First-principles data

PbSrTe2 (P4/mmm, tetragonal) by GGA-PBEsol -> shear modulus (Hill average) 21.16 GPa, Young's modulus (Hill average) 53.88 GPa, highest zone-centre vibration of the computed cell 139.3 cm⁻¹, Poisson's ratio (Hill average) 0.273, longitudinal speed of sound in a polycrystal 3.221 km/s, transverse speed of sound in a polycrystal 1.800 km/s
BaLiAs (P-6m2, hexagonal), pressurized to 1.5 GPa by GW (G₀W₀@PBE) -> calculated band gap 1.1 eV
Zr2N2S (P-3m1, trigonal), (0001) plane strained biaxially by +2% by mBJ -> hole mass (harmonic mean over directions) 0.536 m_e
alpha-Sn, (110) plane strained biaxially by +0.75% by GGA-PBE -> density of states within about 0.2 eV of the Fermi level 0.071 states/eV per atom
Ag4CdMg3 (Im-3m, cubic) by GGA-PBEsol -> calculated band gap 0.0 eV
1T-LiTiS2 (P-3m1), +1.6% biaxial strain in the (11-20) plane, other dimensions held by GGA-PBEsol -> electron-phonon coupling constant λ 0.752, electrons' mean free path at 300 K 1.770 nm
cuprite Cu2O, (001) plane strained biaxially by -1.5% by GGA-PBEsol -> density 6.295 g/cm³, mean distance to the nearest neighbour 1.831 Å, shortest distance from O to its first shell of neighbours 1.831 Å, longest distance from O to its first shell of neighbours 1.831 Å, strain normal to the (001) plane 2.656 % [experiment: unstrained Cu2O (cuprite, Pn-3m): density = 5.9 g/cm³]
RuPtAgTa (F-43m) by AM05 -> volume 15 Å³/atom
AgCo2Al (P4/mmm, tetragonal) by GGA-PBE -> volume 13 Å³/atom
WMoBSi (P3m1) by PET-MAD-S 1.6 (machine-learned potential) -> shear modulus (Hill average) 138.2 GPa, Young's modulus (Hill average) 347.0 GPa, elastic constant C11 357.9 GPa, elastic constant C12 134.2 GPa, elastic constant C13 188.0 GPa, elastic constant C33 412.5 GPa
B2 AlCo (Pm-3m, cubic), -2% uniaxial strain parallel to [001] by DFT-LDA -> density of states within about 0.2 eV of the Fermi level 0.426 states/eV per atom
Li2CuSb (F-43m), -2% uniaxial strain along [111] by GGA-PBEsol -> calculated smallest direct gap 1.024 eV
Mo (Im-3m), +1.6% biaxial strain in the (001) plane, other dimensions held by spline MEAM (force field) -> energy relative to the unstrained cell 13.95 meV/atom, mean in-plane stress, positive in tension 8.550 GPa
B2 MgAg (Pm-3m), at 10 GPa by PET-MAD-S 1.6 (machine-learned potential) -> volume 16 Å³/atom [experiment: MgAg (Pm-3m) at ambient pressure: volume = 17.64 Å³/atom (diffraction)]
GaAlSb2 (P-4m2, tetragonal) by GGA-PBEsol -> volume 29 Å³/atom
tetragonal BaO2 (I4/mmm, tetragonal), sheared by +4.5% between the [110] and [001] axes by PW91 -> calculated smallest direct gap 2.337 eV